Within rVV10, C20H8Br2Mn2O8S2 (P-1) is found to have a formation energy of -0.44 eV/atom.
Within r2SCAN, Rb3TaTe4 (I-43m) (+3.6% biaxial (001) strain at constant perpendicular cell length) is found to have a hole mass (harmonic mean over directions) of 0.945 m_e, an energy relative to the unstrained cell of 9.550 meV/atom and a mean in-plane stress, positive in tension of 0.907 GPa.
Within PET-MAD-S 1.6 (machine-learned potential), KScSeTe (R3m) is found to have a formation energy of -1.69 eV/atom.
S2Se4TaTi2 (Cm) ((001) biaxial strain, ε = -1%) was studied in r²SCAN+D3(BJ), where its longest distance from Ta to its first shell of neighbours equals 2.584 Å and its strain normal to the (001) plane equals 0.490 %.
Within r2SCAN, NaCl-type cadmium telluride ((110) biaxial strain, ε = +1.5%) is found to have a density of states within about 0.2 eV of the Fermi level of 0.411 states/eV per atom, a mean Fermi velocity of 4.983 10⁵ m/s, an energy relative to the unstrained cell of 2.725 meV/atom and a mean in-plane stress, positive in tension of 1.192 GPa.
Within MS2, AsHfSbZr (P3m1) is found to have a density of states within about 0.4 eV of the Fermi level of 0.289 states/eV per atom.
Within SevenNet-0 (machine-learned potential), Bi4Pb3 (P-43m) (pressurized to 2 GPa) is found to have a volume of 38.3 Å³/atom.
As4GeS8 (F-43m) (at 4.5 GPa) was studied in r2SCAN, where its median energy of the optical transitions equals 3.933 eV.
Ag2Cu2O3 (I4_1/amd) was studied in MACE-MPA-0 (machine-learned potential), where its volume equals 13.7 Å³/atom. In the lab, it shows a volume of 13.22 Å³/atom (diffraction).
C12H8AuN5O3 (C2) was studied in HISS, where its theoretical band gap equals 2.81 eV.
Within r²SCAN+D3(BJ), C7H6N4Te3 (P-1) (remark: doubtful: two programs disagree under rVV10) is found to have a hole mass (harmonic mean over directions) of 1.364 m_e.
Te4Zr5 (I4/m) ((001) biaxial strain, ε = -1.6%) was studied in SevenNet-0 (machine-learned potential), where its volume equals 25.2 Å³/atom. In experiments on unstrained Te4Zr5 (I4/m), the volume is 24.74 Å³/atom (293 K, diffraction).
Within optB88-vdW, SiBr4 (C2/c) (at 8 GPa) is found to have a theoretical smallest direct gap of 4.086 eV.
Within mTASK, Cl2CsHgNO3 (P6_3/mmc) is found to have a mean electron effective mass of 2.07 m_e.
Within PET-OMat-S (machine-learned potential), NiAgAl2 (Fm-3m) is found to have a bulk modulus of 128 GPa.
Within B1WC, AlGa2N2P (Imm2) is found to have a theoretical band gap of 1.14 eV.